Simulation summary

## orthorhombic Ta3 W2 [#69]
r2SCAN results
cell volume per atom: 17.1 A^3/atom

## monoclinic Cd3 Hg1 Pd3 Sn1 [#6], (100)-plane biaxial strain: +1%
PBE results
longest Pd bond length in the first coordination shell: 3.440 Å
(100) out-of-plane strain: -0.789 %

## quartz (SiO2) [#154], (0001)-plane biaxial strain: -2%
PBEsol results
remark: without LO-TO splitting
top zone-centre optical mode: 1135 cm-1
lab value: unstrained SiO2 (P3221): highest zone-centre phonon = 1157 cm⁻¹ (1.5 K, infrared reflectivity fit)

## trigonal Cd2 Se2 Te1 Zn1 [#156]
PBEsol results
directionally averaged hole effective mass (harmonic mean): 0.155 m0

## trigonal Al1 As4 Ga3 [#156], -1.5% axial strain in the [0001] direction
PBEsol results
mean transverse strain ε_trans: 0.290 %

## cubic Mn1 Se2 [#205]
LDA results
cell volume per atom: 15.8 A^3/atom

## monoclinic C1 N2 Ti3 [#15]
TPSS results
density of states within about 0.4 eV of the Fermi energy: 0.335 states/eV per atom

## monoclinic C1 Ge2 Si2 Sn1 [#8], [001]–[010] shear strain: +1.12%
PBE results
calculated bandgap energy: 0.00 eV

## trigonal Hf2 Se6 V1 [#164]
rev-vdW-DF2 results
remark: doubtful
heat of formation: -1.08 eV atom⁻¹

## hexagonal Cr3 Mn3 Pt2 [#187]
r2SCAN results
density of states within about 0.2 eV of the Fermi energy: 0.983 states/eV per atom

## Al1 As2 Cl2 Nb1, atomically thin sheet
PBEsol results
remark: doubtful
valence band maximum below the vacuum level: 5.01 eV

## tetragonal Fe1 La1 Si1 [#129], -4.5% axial strain in the [001] direction
r2SCAN results
lowest q = 0 optical phonon frequency ν_opt (minus sign if imaginary): 98.40 cm-1